With PBE+D3(BJ), we obtain for ZrTiSn2S8 [P2/m] (+1.6% biaxial strain in the (001) plane) a lattice constant a of 6.430 Å, a unit-cell parameter b of 3.642 Å, a length of lattice vector c of 11.15 Å, a ρ$_{calc}$ of 4.027 g/cc, a mean NN distance of 2.524 Å and a shortest center-to-vertex distance in the S coordination polyhedron of 2.466 Å. Calculations on Co1 Ge3 Ni3 Si1 [Pm] with PBEsol yield a lattice constant a of 5.308 Å, a unit-cell parameter b of 3.304 Å, a length of lattice vector c of 5.779 Å, a ρ$_{calc}$ of 7.881 g/cc, a mean NN distance of 2.303 Å and a cell angle beta (conventional cell) of 90.11 °. With PBE, we obtain for MgSnN2 [R3m] (at 5 GPa) a lattice constant a of 3.394 Å, a length of lattice vector c of 16.71 Å, a ρ$_{calc}$ of 5.109 g/cc, a mean NN distance of 2.040 Å, a shortest center-to-vertex distance in the Sn coordination polyhedron of 1.996 Å and a maximum distance from Sn to its first-shell neighbors of 2.135 Å. Calculations on Ge5Sn3 [P3m1] (-2% biaxial strain in the (11-20) plane) with PBE yield a lattice constant a of 4.255 Å, a length of lattice vector c of 13.88 Å, a ρ$_{calc}$ of 5.403 g/cc, a mean NN distance of 2.552 Å, a shortest center-to-vertex distance in the Ge coordination polyhedron of 2.459 Å and a maximum distance from Ge to its first-shell neighbors of 2.659 Å. Calculations on Co1 Fe1 Ni1 Pt1 [Pmmm] with PBEsol yield a lattice constant a of 3.584 Å, a unit-cell parameter b of 3.608 Å, a length of lattice vector c of 3.685 Å, a ρ$_{calc}$ of 12.84 g/cc and a mean NN distance of 2.543 Å. Measurements on MnB (Pnma) find a = 5.56, b = 2.977, c = 4.145 Å (diffraction, on the paper's own axes). Measurements on unstrained MnB (orthorhombic, Pnma) find a density of 6.45 g/cm³ (298 K). With PBEsol, we obtain for beta-manganese monoboride (+4.5% biaxial strain parallel to (001)) a lattice constant a of 5.602 Å, a unit-cell parameter b of 3.096 Å, a length of lattice vector c of 3.972 Å, a ρ$_{calc}$ of 6.339 g/cc, a mean NN distance of 1.990 Å and a shortest center-to-vertex distance in the Mn coordination polyhedron of 2.135 Å. Calculations on Nb2 Re1 S8 W1 [Pmm2] with r2SCAN+D3(BJ) yield a lattice constant a of 3.225 Å, a unit-cell parameter b of 12.23 Å, a length of lattice vector c of 5.595 Å, a ρ$_{calc}$ of 6.115 g/cc, a mean NN distance of 2.408 Å and a shortest center-to-vertex distance in the W coordination polyhedron of 2.402 Å. With PBE, we obtain for Nd1 Ni9 Sn4 [I4/mcm] a lattice constant a of 8.372 Å and a length of lattice vector c of 12.23 Å.